Within DFT-PBEsol, HfTiO4(110) surface (I41/amd) (film 9.5 angstroms in thickness) is found to have a CBM depth below vacuum of 4.33 eV.
In2AlGaP2As2 (Fmm2) was studied in DFT (r2SCAN), where its incompressibility equals 71 GPa.
Within DFT-PBE, MgHg2Te3(100) surface (I-4m2) (film 9.2 angstroms in thickness) is found to have an IP of 5.18 eV.
Within DFT-PBE, PtCu5(100) surface (C2/m) (film 12.9 angstroms in thickness) is found to have an electron work function of 4.89 eV.
Within DFT-PBE, β-FeB(001) surface (Pnma) (film 8.0 angstroms in thickness) is found to have an average nearest-neighbor distance ⟨d_NN⟩ of 1.912 angstrom, a film thickness measured between the outermost atomic centers of 6.994 angstrom and a shortest interatomic distance of 1.659 angstrom.
A neutral O vacancy in ZnCr2O4 (Fd-3m) (28-atom cell) was studied in DFT-PBEsol (remark: not the ground state), where its mean outward NN displacement Δr around the defect equals -0.119 angstrom and its largest displacement magnitude among host-lattice atoms equals 0.388 angstrom.
Within HSE06+D3(BJ), CdCl2 (R-3m) is found to have a computed direct band gap of 5.064 eV. Measurements on CdCl2 (R-3m) find a band gap of 6.4 eV (single crystal, near-normal-incidence reflectance).
PbSiO3 (Pm-3m) was studied in SevenNet-0 (machine-learned potential), where its atomic volume equals 10.5 Å^3/atom. Measurements on PbSiO3 (P2/c) find a volume of 14.79 Å³/atom (diffraction).
Within DFT-PBEsol, a neutral Si vacancy (next to 1 Ge, 1 Mo, 4 Si and 4 W) in W2MoGeSi5 (Cm) (27-atom supercell) is found to have a DOS near E_F (about ±0.4 eV) of 0.362 states/eV per atom.
Within DFT (r2SCAN), Pt2Ge3(001) surface (Pnma) (film 9.3 angstroms in thickness) (remark: doubtful: it includes the strain energy of another functional's geometry) is found to have a γ_surf of 1.28 J/m^2.
SnGe4Si(11-20) surface (P3m1) (H-passivated thin film, t = 8.2 Å) was studied in DFT-PBEsol, where its computed direct band gap equals 1.120 eV.
HfOs2 Laves phase was studied in DFT (r2SCAN), where its DOS near E_F (about ±0.4 eV) equals 0.845 states/eV per atom.
Within DFT-PBE, the (11-20) surface of Y2ScAlN4 (R3m) (4.9 Å film) is found to have an average nearest-neighbor distance ⟨d_NN⟩ of 2.105 angstrom, a film thickness measured between the outermost atomic centers of 3.466 angstrom and a shortest interatomic distance of 1.866 angstrom.
Within r²SCAN+rVV10, N substituting for As (next to 4 Ga) in InGa2AlAs4 (R3m) (site fraction 1/16) (remark: doubtful: it includes the strain energy of another functional's geometry) is found to have a substitution energy E_sub of 1.63 eV.
A (100) film of CoNiSi4 (about 8 Å thick ({110} on the underlying cubic axes), with Ru for the outermost Co) was studied in DFT-PBEsol, where its computed bandgap energy equals 0.00 eV.
SiGe(0001) surface (P-6m2) (H-passivated thin film, t = 12.9 Å) was studied in DFT (r2SCAN), where its slab thickness between the outermost non-H nuclei equals 10.39 angstrom and its closest contact distance among atoms other than hydrogen equals 2.365 angstrom.